Computed values

Crystal; Space group; System; Method; Remark; Calculated bandgap [eV]; lab value
C10H12Sb2O4; P-1; -; r²SCAN+D3(BJ); -; 3.90; -
C12H8AgN5O3; C2; -; rVV10; -; 1.59; -
Cd2CrAl3O8; R-3m; -; HSE06; -; 4.13; -
Ni7PtSn8; P-3m1; -2.25% uniaxial strain along [1-100]; HISS; -; 0.00; -
Li2BaSiO4; I-42m; -1% biaxial strain in the (100) plane; GW (G0W0 from HSE06); -; 7.50; -
PdSeBr; C2/m; on the lattice of PdSBr; CAM-B3LYP; -; 4.51; -
scheelite strontium tungstate; -; uniaxial [110] strain of +1.5%; PBEsol; -; 4.30; -
ordered CdSe0.25Te0.25S0.5; Amm2; ε_biax = -0.8% in the (100) plane; HSE06@PBE; -; 1.14; -
Pd4Ni; R-3m; in the ferromagnetic phase; BEEF-vdW; -; 0.00; -
GeIn4STe6; P-3m1; same cell size and shape as GeBi4STe6; r²SCAN+rVV10; -; 0.00; -
PbCdSn2S4; P2/m; -; HSE06; -; 0.00; -
Cu3In2Sb; P4/mmm; -; WC; -; 0.00; -
Ni3Mn3Ga2; Pmmm; -; PBEsol; not the ground state; 0.00; -
CoAlGe; P42/mmc; -; PBEsol; -; 0.00; -
ordered In0.25Ga0.75Sb0.25As0.75; P3m1; -; PBEsol; -; 0.00; -
Nb3MoC2N2; P3m1; -; HSE06; -; 0.00; -
BiAgSe2; P-42_1m; -; HSEsol; -; 0.87; BiAgSe2 (P-3m1): band gap 0.6 eV (at an unstated temperature)
TaMo7; P4/mmm; uniaxial [110] strain of -1.6%; BLYP; -; 0.00; -
Ta2Pd3Au4; C2/m; -; HSE06; -; 0.00; -
BaLaNiSbO6; Cm; at 2 GPa; HSE06; -; 4.07; -
Fe2ZnSi; P4/mmm; uniaxial [001] strain of +1.5%; LDA (VWN); -; 0.00; -
HgAl2Po4; I-4; ε_biax = +2% in the (001) plane; PBEsol+D3(BJ); -; 0.37; -
Al2InAs3; Cmc2_1; uniaxially strained by +1.5% along [001], zero transverse strain; HSE06; -; 1.82; -
ordered Ga0.75Al0.25As0.75Sb0.25; R3m; ε_biax = -2.4% in the (0001) plane; N12; -; 0.00; -
Ti2V3Rh; R-3m; on the lattice of Hf2V3Rh; HSE06; -; 0.00; -
NbRu2Ni; P4/mmm; -; HSE06; -; 0.00; -
In2AlP2As; Cm; -; GW (G0W0 from r²SCAN); -; 1.78; -
TmBi2O4Cl; P4/mmm; -; HISS; -; 0.00; -
NbMoCo6; P4/mmm; -; PBEsol+DMFT; -; 0.00; -
ordered Hf0.75Ti0.25S2; -; two-dimensional structure, both in-plane lattice constants changed by -3%; HISS; -; 1.62; -
ordered Ga0.875Al0.125As0.25Sb0.75; Pm; -; TPSS; -; 0.00; -
Sc3Se2S2; C2/m; uniaxial [010] strain of -2%; PBEsol; -; 0.00; -